Simulation summary

At the HSE06 level, BaPdZn2Sn [#44] (under 2 GPa) shows a V/N of 23.0 Å^3/atom.
At the r2SCAN level, Ca5Se4Te [I4/m] shows a V/N of 27.4 Å^3/atom.
According to vdW-DF2, NaYO2 [R3m] has a V/N of 15.2 Å^3/atom. In the lab, NaYO2 (C2/c) shows a volume of 13.62 Å³/atom (diffraction).
According to r2SCAN, LaSc2S3 [#164] has a V/N of 20.1 Å^3/atom.
According to rMS-RPBEl, AlB2-type HfB2 [P6/mmm] has a V/N of 9.9 Å^3/atom. Experiment gives it a volume of 9.90 Å³/atom (diffraction).
At the r2SCAN0 level, lithium nitrate [#155] shows a V/N of 9.8 Å^3/atom.
At the PBEsol level, fluorite-type PtGa2 [Fm-3m] shows a V/N of 17.3 Å^3/atom. Experiment gives it a volume of 17.21 Å³/atom (diffraction).
According to HSE06, Zr2Nb4C3 [#164] has a V/N of 14.8 Å^3/atom.
According to PBEsol, Au2AgIn2Sn [#115] has a V/N of 22.6 Å^3/atom.
According to r2SCAN+rVV10, Cr4Se5S3 [Cm] has a V/N of 18.1 Å^3/atom.
According to rigid-ion Morse (force field), antipolar orthorhombic zirconium(IV) oxide has a V/N of 11.4 Å^3/atom. Measurements on ZrO2 (P21/c) find a volume of 11.74 Å³/atom (diffraction).
According to rSCAN, beta-molybdenum digermanide (-2.4% [100] uniaxial strain) has a V/N of 14.9 Å^3/atom. When unstrained MoGe2 (Pnma) is measured, the volume is 15.65 Å³/atom (diffraction).
According to r2SCAN+rVV10, BaBi2Te4 [#166] has a V/N of 37.1 Å^3/atom.
According to PET-OMAD-S+D3(BJ) (machine-learned potential), 2H delafossite silver aluminium oxide has a V/N of 10.7 Å^3/atom. As measured, it has a volume of 11.09 Å³/atom (diffraction).
At the WC level, RuGe [#221] shows a V/N of 13.8 Å^3/atom.
At the Stillinger-Weber (force field) level, Cd3TeS2 [#5] (remark: doubtful) shows a V/N of 26.6 Å^3/atom.